m-HfO₂(001) slab, 10.5 Å film by RPBE (remark: doubtful: it includes the strain energy of another functional's geometry) -> specific surface energy 1.14 J/m2
rhombohedral Si₅CGe₄ (R3m) by DFT (PBEsol) -> ΔHf 0.26 eV atom⁻¹
galena (PbS) (Fm3̄m), Pb_S× center, 32-atom cell by DFT (PBE) -> average outward displacement of the defect's nearest neighbors 0.126 Å, largest atomic shift in the host crystal 0.126 Å
Bi2SnGeO7 (Imma) by SevenNet-l3i5+D3(BJ) (machine-learned potential) -> G_Hill 69.02 GPa, isotropic Young's modulus in the Voigt–Reuss–Hill (VRH) scheme 183.6 GPa, ω_max(Γ) of the simulation cell 693.7 cm-1, Poisson's ratio (Voigt–Reuss–Hill average) 0.330, polycrystalline P-wave velocity 5.701 km s⁻¹, shear sound speed (polycrystalline) 2.869 km s⁻¹
rhombohedral InGa₂AlO₆ (R3) by SevenNet-0 (machine-learned potential) -> single-crystal elastic constant C44 65.39 GPa, ω_max(Γ) of the simulation cell 645.0 cm-1, alloy formation enthalpy from the R3 parent compounds Ga₃AlO₆ and In₃AlO₆ 21.29 meV/atom, Poisson's ratio (Voigt–Reuss–Hill average) 0.319, polycrystalline P-wave velocity 6.892 km s⁻¹, shear sound speed (polycrystalline) 3.552 km s⁻¹
orthorhombic ordered Si₀.₅Ge₀.₅ (Pmma) by DFT (PBE) -> ΔHf 0.02 eV atom⁻¹
orthorhombic IrSbS(100) slab (Pmn2₁), 7.7 Å film by DFT-LDA -> workfunction 5.17 eV
monoclinic MgZn₂O₃ (P2₁), V_O× center (site 2 of 3), 24-atom cell by HSE06@PBE -> calculated largest spacing between adjacent energy levels near the Fermi level 2.468 eV, calculated energy gap between occupied and unoccupied states 2.468 eV [experiment: MgZn2O3 (alloy, P63mc): band gap = 3.99 eV (film, optical transmission)]
theta-Al2O3 (C2/m), (100) surface, 11.6 Å film by HSE06 hybrid DFT -> ionisation energy 8.22 eV
orthorhombic ordered W₀.₅Mo₀.₅Se₂ (Pmma), two-dimensional (2D) nanosheet, 2 layers by DFT-LDA -> ionisation energy 5.26 eV
cubic LaBi₃Al₄O₁₂ (Im3̄m) by DFT (PBEsol) -> cell volume per atom 10.6 A^3/atom
In2Al3P3As2 (R3m), (11-20) surface, 6.1 Å film by revPBE+D3(BJ) -> calculated minimum direct energy gap 0.608 eV
orthorhombic Rb₂S₃(100) slab (Cmc2₁), 3.7 Å film by PBE+D3(BJ) -> ionisation energy 4.57 eV
ordered GeS₁.₄Se₀.₆, two-dimensional (2D) nanosheet by DFT (PBEsol) (remark: doubtful) -> electron affinity 5.74 eV
trigonal Co₃ZnSi₅ (P3m1), Si_Zn× center, 36-atom cell by AM05 -> density of states within about 0.4 eV of the Fermi energy 0.471 states/eV per atom
monoclinic ordered GeS₀.₂₅Se₀.₇₅ (Pm), Al_Ge center (site 1 of 4), 12.5% Al by DFT-LDA (remark: doubtful: the moment doesn't fit the electron count, so bands are partly filled on this k-mesh) -> net μ_spin per cell 0.883 μ_B, maximum site-projected spin moment 0.147 μ_B
trigonal Cd₅HgS₅Se (P31m), V_Cd× center (next to 4 S), 36-atom cell, from the pure elements by DFT (PBEsol) (remark: doubtful) -> formation energy 3.81 eV
rhombohedral Bi(112̄0) slab, 13.7 Å film by PBE+D3(BJ) (remark: doubtful: it includes the strain energy of another functional's geometry) -> specific surface energy 0.63 J/m2 [experiment: Bi (phase not stated): mean surface energy = 0.55 J/m² (523 K)]
rock-salt RbF(001) slab (Fm3̄m), 14.0 Å film by WC -> calculated band gap 4.98 eV [experiment: bulk RbF (rocksalt, Fm-3m): band gap = 10.5 eV (80 K, direct, Γ15(3/2)-Γ1 interband threshold, optical absorption)]
Ti2N2O (Cmc21), (010) surface, 9.0 Å film by DFT-LDA -> calculated band gap 2.03 eV
cotunnite-type SrH₂(001) slab, 18.0 Å film by DFT (PBE) (remark: doubtful: it includes the strain energy of another functional's geometry) -> specific surface energy 0.53 J/m2
Cu4SbAs (P4mm), P substituting for As, 1 in 4 by DFT (PBEsol) -> lattice constant a 3.858 Å, cell length c 5.921 Å, average distance from the dopant site to its 9 nearest neighbors 2.560 Å, atomic volume change ΔΩ/Ω0 -0.826 %
tetragonal NbW₂CrP₂ (P4mm), Cr_P× center (next to 1 Nb, 8 P and 5 W), 24-atom cell, from the pure elements by DFT (PBE) -> formation energy 1.88 eV
monoclinic ordered GaTe₀.₅Se₀.₅ (Cm), two-dimensional (2D) nanosheet, 1 layer by PET-OMat-S (machine-learned potential) (remark: doubtful: it includes the strain energy of another functional's geometry) -> ΔHf -0.41 eV atom⁻¹